{"formula": "ZnSnO3", "sg": "C2/m", "case": "(001) surface, 12.0 Å film", "xc": "optB88-vdW", "computed direct gap E_g,dir [eV]": 1.564, "expt.": "bulk ZnSnO3 (R-3): optical gap = 3.7 eV (at an unstated temperature, by optical absorption)"}
{"formula": "alpha-SnS", "sg": "Pnma", "case": "(110) surface, 5.7 Å film", "xc": "HSEsol", "computed direct gap E_g,dir [eV]": 1.623, "expt.": "bulk SnS (orthorhombic puckered-layer (Pmcn), Pnma): smallest direct gap = 1.28 eV (300 K, polarized reflection/transmission)"}
{"formula": "orthorhombic As3BIn2", "sg": "Imm2", "case": "(100) slab, film thickness 9.8 Å", "xc": "PW91", "computed direct gap E_g,dir [eV]": 0.844}
{"formula": "cubic ITl", "sg": "Fm-3m", "case": "(001) slab, film thickness 14.2 Å", "xc": "SCAN", "computed direct gap E_g,dir [eV]": 2.795, "expt.": "bulk ITl (Cmcm): band gap = 2.8 eV"}
{"formula": "rhombohedral NaS2Yb", "sg": "R-3m", "xc": "HSE06", "remark": "4f levels left out", "computed direct gap E_g,dir [eV]": 4.311}
{"formula": "PbSnSeTe", "sg": "R3m", "xc": "SCAN", "computed direct gap E_g,dir [eV]": 0.189}
{"formula": "orthorhombic ordered Hf0.5Zr0.5O2", "sg": "Cmmm", "xc": "AM05", "computed direct gap E_g,dir [eV]": 3.540}
{"formula": "rhombohedral HfSe6Zr2", "sg": "R-3", "case": "nanosheet, 3 layers thick", "xc": "r2SCAN+D3(BJ)", "computed direct gap E_g,dir [eV]": 1.401}
{"formula": "SnGe3", "sg": "R3m", "case": "(11-20) surface, 8.5 Å film, hydrogen-capped", "xc": "LDA", "computed direct gap E_g,dir [eV]": 0.924}
{"formula": "monoclinic I4PbSn", "sg": "P2/m", "case": "nanosheet, 1L", "xc": "HSE06@PBE", "computed direct gap E_g,dir [eV]": 3.231}
{"formula": "trigonal CuInO2", "sg": "P3m1", "case": "(11-20) slab, film thickness 5.1 Å", "xc": "revPBE", "remark": "doubtful: the gap is so narrow that the bands may be crossed or inverted", "computed direct gap E_g,dir [eV]": 0.097}
{"formula": "monoclinic ordered W0.25Mo0.75O3", "sg": "Cm", "case": "nanosheet, 1L", "xc": "LDA", "computed direct gap E_g,dir [eV]": 1.944}
{"formula": "trigonal ordered Cd0.5Mg0.5S", "sg": "P3m1", "case": "(11-20) slab, film thickness 8.2 Å", "xc": "HSE06@PBE", "computed direct gap E_g,dir [eV]": 3.498}
{"formula": "trigonal C2HfSi", "sg": "P3m1", "case": "(11-20) slab, film thickness 5.0 Å", "xc": "r2SCAN", "computed direct gap E_g,dir [eV]": 0.789}
{"formula": "trigonal ordered Mg0.75Zn0.25O", "sg": "P3m1", "xc": "PBE0@PBE", "computed direct gap E_g,dir [eV]": 4.801}
{"formula": "monoclinic In2O3", "sg": "C2/m", "xc": "LDA", "computed direct gap E_g,dir [eV]": 0.526, "expt.": "In2O3 (cubic, Ia-3): band gap = 2.8 eV"}